Ir2CoGe4 (C2/m)
functional: PBEsol
formation energy: -0.28 eV/atom

Pt4S3Se3Te2 (Cm), +1.8% shear strain between [100] and [010]
functional: rev-vdW-DF2
density of states within about 0.4 eV of the Fermi level: 0.358 states/eV per atom
energy relative to the unstrained cell: 1.036 meV/atom
shear stress: 0.893 GPa

SnHfS4 (P-4m2)
functional: r2SCAN
density: 5.046 g/cm³
mean distance to the nearest neighbour: 2.547 Å
lattice constant a: 7.326 Å
lattice constant c: 10.44 Å
mean distance from the Hf site to its 6 nearest neighbours: 2.551 Å

SnAg2SSe2 (Cmc21), +1.12% shear strain between [010] and [100]
functional: PET-MAD-S 1.6 (machine-learned potential)
energy relative to the unstrained cell: 0.070 meV/atom
shear stress: 0.075 GPa

B2 AlFe, +2% uniaxial strain along [110]
functional: r2SCAN
calculated band gap: 0.00 eV
observed: unstrained AlFe (Pm-3m): band gap = 0 eV (metallic, no gap)

Rh5Pd3W (Imm2)
functional: MS-PBEl
density of states within about 0.2 eV of the Fermi level: 0.923 states/eV per atom

AlSe, two-dimensional (2D) nanosheet, +2% biaxial strain in its plane
functional: LDA
ionization potential: 5.97 eV

SnAg2Rb2Se4 (C222)
functional: WC
electron effective mass: 0.20 m_e

MgCd3Se3Te (Pmm2), +1% biaxial strain in the (001) plane
functional: r2SCAN
volume: 24.1 Å³/atom

Zn4AuY (F-43m), on the lattice of YRhZn4
functional: PBEsol
reflectance at 589 nm: 68.38 %
refractive index at 589 nm: 3.205
extinction coefficient at 589 nm: 4.781
refractive index at 193 nm: 1.017
extinction coefficient at 193 nm: 1.938

Al2Ga3In2N7 (R3m)
functional: PBEsol
formation energy: -0.61 eV/atom

Co9TaHf2 (R-3m), +0.75% biaxial strain in the (0001) plane
functional: r2SCAN
density of states within about 0.4 eV of the Fermi level: 1.341 states/eV per atom
energy relative to the unstrained cell: 1.942 meV/atom
mean in-plane stress, positive in tension: 3.338 GPa

ferroelectric orthorhombic ZrO2, +3% biaxial strain in the (010) plane
functional: HSE06
lattice constant a: 5.427 Å
lattice constant b: 4.974 Å
lattice constant c: 5.239 Å
density: 5.787 g/cm³
mean distance to the nearest neighbour: 2.056 Å
shortest distance from O to its first shell of neighbours: 2.028 Å
observed: ZrO2 (Pca21): a = 5.26, b = 5.068, c = 5.077 Å (diffraction, on the paper's own axes); unstrained ZrO2 (monoclinic baddeleyite, P21/c): density = 5850 kg/m³, or 5.85 g/cm³ (298 K)

β-PbCsBr3
functional: r2SCAN
lattice constant a: 8.217 Å
lattice constant c: 6.040 Å
density: 4.721 g/cm³
mean distance to the nearest neighbour: 3.145 Å
observed: PbCsBr3 (orthorhombic, Pnma): density = 4.87 g/cm³ (300 K)

W2B3 (Imm2)
functional: PBEsol
formation energy: -0.35 eV/atom

RbSeO4 (P-1)
functional: RS-DDH
calculated smallest direct gap: 7.544 eV